According to PET-OMat-S (machine-learned potential), monoclinic Bi1 Cu1 Ni3 Sn2 in Cm, monoclinic (+2% [001] uniaxial strain) has a volume of 17.6 Å³/atom.

At the MACE-MPA-0 (machine-learned potential) level, rhombohedral O3 Ti1 Y1 in R-3c, rhombohedral shows a volume of 11.8 Å³/atom. As measured, O3 Ti1 Y1 (Pnma) has a volume of 11.55 Å³/atom (293 K, diffraction).

According to PBE, tetragonal Fe9 Pd1 Pt2 in P4/mmm, tetragonal has a volume of 13.0 Å³/atom.

According to PBEsol, shandite-type Ni3Pb2Se2 in R-3m (+0.75% biaxial strain in the (10-10) plane) has a volume of 18.3 Å³/atom. Measurements on unstrained Ni3Pb2Se2 (R-3m) find a volume of 18.59 Å³/atom (diffraction).

At the r²SCAN level, tetragonal Cu2 Se4 Ti1 Zn1 in I-42m, tetragonal (at 4 GPa) shows a volume of 20.9 Å³/atom.

According to PBE, rhombohedral As8 Ge3 Sn3 in R-3m, rhombohedral has a volume of 25.5 Å³/atom.

According to r²SCAN, hexagonal Mg2 O3 Zn1 in P-6m2, hexagonal ((0001) in-plane biaxial strain of +1%) has a volume of 11.2 Å³/atom.

According to PBE+D3(BJ), 2H-SnS2 has a volume of 22.6 Å³/atom.

According to PBEsol+U, NiBi2SnO6 in R3 has a volume of 13.1 Å³/atom.

At the r²SCAN level, trigonal Hf2 O6 Zr1 in P-3m1, trigonal shows a volume of 10.8 Å³/atom.

At the PBEsol level, monoclinic Ge1 O8 Si3 in C2, monoclinic shows a volume of 14.5 Å³/atom.

According to MACE-MPA-0 (machine-learned potential), monoclinic H1 I1 Li6 S2 in C2, monoclinic ((001) in-plane biaxial strain of -3%) has a volume of 17.8 Å³/atom.

According to SevenNet-l3i5+D3(BJ) (machine-learned potential), cubic SrTiO3 ((001) in-plane biaxial strain of -1%) has a volume of 11.9 Å³/atom. As measured, unstrained SrTiO3 (Pm-3m) has a volume of 11.91 Å³/atom (diffraction).

At the AM05 level, orthorhombic Ba1 O3 Ti1 in Amm2, orthorhombic (+1% [010] uniaxial strain) shows a volume of 13.0 Å³/atom. In experiments on unstrained Ba1 O3 Ti1 (Amm2), the volume is 12.87 Å³/atom (diffraction).

At the PET-OMAD-S+D3(BJ) (machine-learned potential) level, trigonal Cd1 Mg2 Se4 Zn1 in P3m1, trigonal shows a volume of 24.8 Å³/atom.

According to PET-MAD-S 1.6 (machine-learned potential), AgYS2 in R-3m has a volume of 21.5 Å³/atom.

According to EAM (force field), orthorhombic Ag1 Co3 in Pmmm, orthorhombic has a volume of 12.9 Å³/atom.

According to PBEsol, half-Heusler ScPdSb in F-43m has a volume of 20.7 Å³/atom.

At the PBE level, tetragonal O6 Se1 W1 in P4/mmm, tetragonal shows a volume of 14.3 Å³/atom.

According to CHGNet 0.3.0 (machine-learned potential), orthorhombic O6 Pb2 Sc1 Ta1 in Pmm2, orthorhombic ((001) in-plane biaxial strain of -1%) has a volume of 14.0 Å³/atom.

According to SevenNet-l3i5 (machine-learned potential), monoclinic Cd1 Ge1 Li2 O4 in C2/m, monoclinic has a volume of 10.8 Å³/atom. In experiments on Cd1 Ge1 Li2 O4 (Pmn21), the volume is 11.65 Å³/atom (diffraction).

At the PET-OMat-S (machine-learned potential) level, orthorhombic Ag1 Al1 Li2 N2 in Pmn2_1, orthorhombic (at 6 GPa) shows a volume of 10.1 Å³/atom.

According to r²SCAN, rhombohedral In5 Zn1 in R32, rhombohedral has a volume of 24.7 Å³/atom.

At the PET-MAD-S 1.6 (machine-learned potential) level, PbGe3Si2N8 in Pm (-2.4% uniaxial strain along [010]) shows a volume of 12.3 Å³/atom.